Calculated properties

PBE run on tetragonal SrC2 in I4/mmm, +3% uniaxial strain along [001] finished: ΔE vs. the undeformed cell = 7.079 meV atom⁻¹, longitudinal stress in uniaxial tension (+) or compression (−) = 4.157 GPa
LDA run on trigonal LaYO3 in P-3m1, no. 164, +3.6% biaxial strain in the (0001) plane, other dimensions held (remark: without LO-TO splitting) finished: ω_max(Γ) = 537 cm⁻¹
PBEsol run on K2NiF4-type Sr2TiO4 finished: lowest q = 0 optical phonon frequency ν_opt (minus sign if imaginary) = 114.1 cm⁻¹, ⟨ε∞⟩ = 5.053, isotropically averaged refractive index n(λ → ∞) = 2.248, refractive index difference ne − no = -0.069; vs measured: electronic permittivity 4.5 (powder, infrared reflectivity fit)
LDA run on CrMoC2 in R-3m finished: DOS within ~0.2 eV of EF = 0.716 states/eV per atom, Fermi-surface average of vF = 3.098 10⁵ m/s, DOS spin polarization near EF = 32.82 %, maximum spin magnetic moment on a single atom = 1.460 Bohr magnetons
r2SCAN run on Ga4Te3Se in P3m1, +1% uniaxial strain along [0001] finished: calculated minimum direct band gap = 0.796 eV
PBEsol run on TiN in I4/mmm, at 10 GPa (remark: doubtful) finished: DOS within ~0.4 eV of EF = 0.381 states/eV per atom
LDA run on CuP2VSe6 in C2 finished: magnetic moment = 0.20 Bohr magnetons per atom
r2SCAN run on monoclinic ordered Si2.5Ge0.5P4 in Pm, no. 6, +1.5% biaxial strain in the (010) plane finished: DOS within ~0.4 eV of EF = 0.119 states/eV per atom
r2SCAN run on InAl3O6 in Cm, +0.8% biaxial strain in the (010) plane finished: ΔE vs. the undeformed cell = 1.439 meV atom⁻¹, average in-plane stress (tensile positive) = 2.995 GPa
LDA run on tetragonal PdPb2 in I4/mcm, no. 140, +0.5% biaxial strain in the (001) plane finished: DOS within ~0.2 eV of EF = 0.502 states/eV per atom
HSEsol run on orthorhombic ordered Mg0.5Zn0.5O in Pmc2_1, no. 26, on the lattice of CdZnO2 finished: calculated energy gap = 3.06 eV; vs measured: Mg0.5Zn0.5O (alloy): band gap 4.5 eV (film)
PBE run on tetragonal NiFe in P4/nmm, no. 129, +2% biaxial strain in the (110) plane finished: magnetic moment = 1.60 Bohr magnetons per atom; vs measured: unstrained Fe0.5Ni0.5 (alloy, Fm-3m): saturation moment per atom 1.69 μB (experimental value quoted from Swartzendruber et al.)